Calculations on MnIBr (P2/m) with r2SCAN+rVV10 yield a largest atom-resolved magnetic moment of 4.50 μ_B, a μ_0M of 0.00 T and an energy by which FM order is favored over the best competing order of -5 meV per magnetic atom.
With PBEsol Born-Oppenheimer dynamics with relativistic knock-on kinematics, we obtain for the Tl primary knock-on atom in InSb a minimum electron energy for atomic displacement of 358 keV.
With r²SCAN, we obtain for Zr2GaGeN (P3m1) a mean atomic volume of 16.1 Å³ per atom.
Calculations on WS2, doped with 10^20.46 cm⁻³ Nb, grown at 1100 °C with anion share 0.92 with VASP (PBEsol) yield a log₁₀ of the valence-band hole concentration in cm⁻³ of 20.46 and a thermodynamic supersaturation of -0.405 eV.
Calculations on Ca₃PI₃ (Pm-3m) with r2SCAN+rVV10 yield an enthalpy of formation of -1.64 eV/atom.
Calculations on BeMgSi (P4/nmm) with r²SCAN yield a net magnetization of 0.00 μB/atom.
Calculations on TiNiSi-type LaPtSn (Pnma) with r2SCAN+rVV10 yield a mean atomic volume of 23.8 Å³ per atom. As measured, it has a volume of 23.63 Å³/atom (diffraction).
With GGA-PBE, we obtain for PtBa(111) surface (Pm-3m) a specific surface energy of 0.51 J/m^2.
Calculations on PKU-5 (Al4B6O15) with r²SCAN yield a net magnetization of 0.00 μB/atom.
Calculations on SnPtMgLi (F-43m) with r²SCAN yield an enthalpy of formation of -0.71 eV/atom.
Calculations on a 10 µm zinc-blende AlN layer doped at 4×10¹⁶ cm⁻³ with Quantum ESPRESSO (PBE) yield a V_BR of 789 V, a log10 of the tunneling current at the breakdown voltage of -9.45 A/cm², an electron drift velocity under breakdown conditions of 0.924 10⁷ cm/s and a hole ionization threshold of 3.92 eV.
Calculations on the (10-11) surface of TaON (R-3m) with r2SCAN+D4 yield a specific surface energy of 0.27 J/m^2.